Simulation summary

With DFT-HSE06, we obtain for orthorhombic Ru<sub>2</sub>Si<sub>3</sub> a formation energy of -0.8 eV/atom.

With vdW-DF2, we obtain for orthorhombic AlYO<sub>3</sub> an elastic tensor component C<sub>33</sub> of 345 GPa, an elastic tensor component C<sub>44</sub> of 127 GPa and an elastic tensor component C<sub>66</sub> of 149 GPa.

With DFT-PBEsol, we obtain for orthorhombic CrAs an elastic tensor component C<sub>33</sub> of 186 GPa, an elastic tensor component C<sub>44</sub> of 59.6 GPa and an elastic tensor component C<sub>66</sub> of 139 GPa.

With DFT-r2SCAN, we obtain for delta-AlO<sub>2</sub>H (Pmn2<sub>1</sub>) an elastic tensor component C<sub>44</sub> of 174 GPa and an elastic tensor component C<sub>66</sub> of 134 GPa.

With BLYP, we obtain for FeV2O4 (Fd-3m) a formation energy of -2.1 eV/atom.

Calculations on rock-salt NbC with BLYP (remark: the same as its TO mode, since it is a metal in this method) yield a LO phonon frequency at Γ of 473 cm^-1.

With r2SCAN+D4, we obtain for RbCu2VS4 (Ama2) a calculated smallest direct gap of 1.40 eV. Experimentally, it has a band gap of 1.45 eV (optical measurement).

Calculations on monoclinic WNiO<sub>4</sub> (P2/c) with BLYP yield a calculated smallest direct gap of 1.28 eV. In the lab, WNiO4 (P2/c) shows a smallest direct gap of 3.0 eV (nanostructure, UV-Vis-NIR absorbance).

Calculations on CsSbSe2 (P21/c) (on the r2SCAN+rVV10 structure) with PBEsol with ACBN0's U's yield a calculated E<sub>g</sub> of 1.5 eV.

Calculations on cubic GeTe with r2SCAN+rVV10 yield a formation energy of 0.0 eV/atom. In experiments on GeTe (R3m), the formation enthalpy is -0.173 eV/atom (298 K).

Calculations on hcp Tm (P6<sub>3</sub>/mmc) with r2SCAN0 (remark: perhaps far from converged in the k-mesh) yield a Debye temperature (Θ<sub>D</sub>) of 221 K. Measurements on Tm (P63/mmc) find a Debye temperature of 200 K (0 K, from elastic constants).

Calculations on rock-salt PbSe (Fm-3m) with PBE0 yield a TO phonon frequency at Γ of 22.4 cm^-1. When it is measured, the zone-centre TO phonon is 44 cm⁻¹ (NaCl type, 77 K).

Calculations on cubic Laves phase Co<sub>2</sub>Sc with rev-vdW-DF2 yield a net spin moment of 0.5 μ_B/atom.

With DFT-PBE, we obtain for monoclinic InBr<sub>3</sub> (C2/m) an atomic volume of 38 Å³/atom. In experiments on it, the volume is 30.33 Å³/atom (diffraction).

With r2SCAN+rVV10, we obtain for CeRhAs (Pnma) a spin magnetic moment of Ce of 0.28 μB.

Calculations on orthorhombic In<sub>2</sub>La<sub>2</sub>BaSe<sub>7</sub> (Pbam) with LAK yield a formation energy of -1.7 eV/atom.

Calculations on cubic Ga<sub>5</sub>Y<sub>3</sub>O<sub>12</sub> (Ia-3d) with r2SCANh yield a lattice parameter along the a axis of 12.251 angstrom. As measured, Ga5Y3O12 (Ia-3d) has a = 12.27 Å (garnet).

Calculations on huntite-type GdFe<sub>3</sub>B<sub>4</sub>O<sub>12</sub> with DFT-PBEsol yield a c-axis lattice parameter of 7.545 angstrom. In the lab, it shows a = 9.52, c = 7.544 Å (297 K, diffraction).

Calculations on chalcopyrite ZnSiP2 (I-42d) (on the r2SCAN structure) with DFT-PBEsol (remark: on the structure from r²SCAN) yield an electronic contribution to the dielectric constant of 10.8. When it is measured, the electronic permittivity is 9.68 (along c, 300 K, infrared reflectivity).

With PET-OMat, Reuss's bound at 300 K, on a structure that the potential relaxed and DFT didn't, we obtain for ceria (CeO<sub>2</sub>) a K<sub>0</sub> of 165 GPa. Measurements on CeO2 (Fm-3m) find a bulk modulus of 220 GPa (powder, high-pressure synchrotron X-ray diffraction).

With DFT-HSE06, we obtain for fluorite-type SrCl<sub>2</sub> (Fm-3m) a highest zone-centre mode frequency (LO/TO splitting included) of 224 cm^-1 and a LO phonon frequency at Γ of 224 cm^-1. In the lab, it shows a zone-centre LO phonon of 228 cm⁻¹ (fluorite, F1u mode, infrared).

With DFT (LDA), we obtain for rock-salt CaSe (Fm-3m) an electronic contribution to the dielectric constant of 6.02. Experimentally, it has an electronic permittivity of 5.04 (rock-salt).

Calculations on B1 MgO with PBE+D3 yield a TO phonon frequency at Γ of 395 cm^-1. In the lab, it shows a zone-centre TO phonon of 401 cm⁻¹ (295 K, from oscillator fit to reflectance, infrared reflectance).

With DFT-PBEsol, we obtain for tetragonal CuBiOSe (P4/nmm) a formation energy of -0.7 eV/atom.